Computed values

HSE06@PBE predicts that the (0001) face of beta-silicon nitride (d_slab = 7.3 Å) has a calculated E_gap of 3.27 eV. When bulk Si3N4 (amorphous) is measured, the band gap is 5.0 eV (approximate value). LDA predicts that a 2D form of 1T-platinum diselenide (P-3m1) (2-layer slab) has a calculated E_gap of 0.16 eV. In experiments on PtSe2 (1T trilayer, P-3m1), the band gap is 0.0 eV (few layers, film, 3 layers, 20 K, scanning tunneling spectroscopy). PBE predicts that YScTa2O8 (P2) has a calculated E_gap of 4.20 eV. BLYP predicts that Zr3Al (Pm-3m) has a calculated E_gap of 0.00 eV. Experiment gives it a band gap of 0 eV (a metal, no gap). r2SCAN+rVV10 predicts that a 2D form of NbMoS4 (C2/m) (2-layer slab) has a calculated E_gap of 0.00 eV. PBEsol gives the (100) surface of HfZrTi2N4 (I4/mmm) (6.6 Å film) a calculated E_gap of 0.00 eV. PW91 predicts that Ge9Si (Cm) has a calculated E_gap of 0.28 eV. HSE06@PBE gives the (001) face of stishovite (silica) (P42/mnm) (d_slab = 6.7 Å) a calculated E_gap of 4.26 eV. Measurements on bulk SiO2 (P42/mnm) find an optical gap of 8.75 eV (single crystal, 290 K, optical absorption threshold). AM05 gives the (001) face of Ta (tantalum) (Im-3m) (d_slab = 16.4 Å) a calculated E_gap of 0.00 eV. In experiments on bulk Ta (Im-3m), the band gap is 0 eV (a metal, no gap). r2SCAN predicts that Sc4AlN5 (I4/mmm) has a calculated E_gap of 0.40 eV. PBE0@PBE predicts that a 2D form of MgPb3I8 (P2/m) (2-layer slab) has a calculated E_gap of 3.90 eV. PBE0@PBE predicts that CdPb3O4 (P4mm) has a calculated E_gap of 3.08 eV. PBE predicts that the (010) face of Hg2ZnTe3 (Imm2) (d_slab = 13.8 Å) has a calculated E_gap of 0.59 eV. HSE06@PBE gives YTaBr4Cl4 (P2) a calculated E_gap of 2.70 eV. PBE gives HfSnSe4 (Imma) a calculated E_gap of 0.00 eV. r2SCAN+D3(BJ) predicts that the (100) face of Al3P2As (I-4m2) (d_slab = 3.9 Å) has a calculated E_gap of 2.39 eV. HSE06@PBE gives the (010) surface of monoclinic NaOH (P21/m) (5.1 Å film) a calculated E_gap of 4.08 eV. PBEsol predicts that CdHgZn3S5 (R3m) has a calculated E_gap of 0.68 eV. PBEsol gives the (110) face of NaCl-type rubidium hydride (d_slab = 16.8 Å) a calculated E_gap of 2.30 eV. In experiments on bulk RbH (Fm-3m), the band gap is 4.91 eV (powder, optical transmission). r2SCAN gives InAu2Bi (P-6m2) a calculated E_gap of 0.00 eV. AM05 gives PtAl (P4/mmm) a calculated E_gap of 0.00 eV. In the lab, PtAl (cubic chiral B20 (FeSi type), P213) shows a band gap of 0 eV (metallic, no gap). rSCAN predicts that diamond-cubic germanium (Fd-3m) has a calculated E_gap of 0.29 eV. PBE0@PBE predicts that wurtzite GaN (P63mc) has a calculated E_gap of 3.85 eV. In experiments on it, the band gap is 3.39 eV (wurtzite, 298 K). PBEsol gives the (100) face of BaFe2OS2 (Pmmn) (d_slab = 5.8 Å) (remark: doubtful: the gap is so narrow that the bands may be crossed or inverted) a calculated E_gap of 0.04 eV. PBEsol predicts that TiSn3O8 (P3m1) has a calculated E_gap of 2.34 eV. PBE gives the (11-20) face of In2NP (P3m1) (d_slab = 3.9 Å) a calculated E_gap of 1.51 eV. LDA predicts that ZnGeO2 (Pm) has a calculated E_gap of 1.71 eV. LDA gives the (111) face of IrSi2 (Fm-3m) (d_slab = 6.6 Å) a calculated E_gap of 0.00 eV. rev-vdW-DF2 gives a 2D form of HfPtS2Se2 (Pm) (2-layer slab) a calculated E_gap of 0.21 eV. PBE predicts that the (110) surface of B2 TiRu (Pm-3m) (13.1 Å film) has a calculated E_gap of 0.00 eV. Experimentally, bulk TiRu (B2, Pm-3m) has a band gap of 0 eV (a metal, no gap). HSE06 gives the (11-20) face of 6R-calcium digermanide (R-3m) (d_slab = 4.0 Å) a calculated E_gap of 0.00 eV. HSE06 gives a 2D form of InOCl (indium oxychloride) (Pmmn) (1 ML) a calculated E_gap of 4.14 eV.